Calculated properties

Within PBEsol, ZrTi2CrC4 (space group C2/m) (-1% biaxial strain in the (001) plane) is found to have a first-shell Ti bond distance (max.) of 2.229 Å and a perpendicular strain ε⊥ along the (001) normal of 0.610 %. Within r2SCAN, Heusler LiIrGa2 is found to have a unit cell dimension a of 6.030 Å, a density of 10.26 g/cm^3, an average distance from each atom to its closest neighbor of 2.611 Å, a min. Ga–1NN distance of 2.611 Å and a first-shell Ga bond distance (max.) of 2.611 Å. In the lab, LiIrGa2 (Fm-3m) shows a = 6.004 Å (diffraction). VWSe4 (space group Cmmm) (on the lattice of NbWSe4) was studied in LDA, where its net magnetic moment μ equals 0.1 μB per atom. B20 cobalt monogermanide (at 20 GPa) was studied in PBE (remark: without LO-TO splitting), where its top zone-centre optical mode equals 331 cm⁻¹. Within HSE06, a two-dimensional (2D) nanosheet of HgZnI4 is found to have an IP of 7.0 eV. A two-dimensional (2D) nanosheet of SnSSe (on the lattice of WSSe) was studied in r2SCAN, where its electronic density of states near the Fermi level (within about 0.2 eV) equals 0.621 states/eV per atom. InGa3P3As (space group P3m1) was studied in PET-OMAD-S (machine-learned potential), where its enthalpy of formation equals -0.3 eV per atom. CoNiSi4 (space group C2/m) (-1.5% biaxial strain in the (001) plane) was studied in SevenNet-l3i5 (machine-learned potential), where its atomic volume equals 13 Å3/atom.